First-principles data

Formula; Symmetry; System; Functional; Volume per atom [A^3/atom]; lab value
pyrite iron disulfide; Pa-3, cubic; at 10 GPa; DFT-LDA; 11.8; FeS2 (Pa-3) at ambient pressure: volume = 13.25 Å³/atom (295 K, diffraction)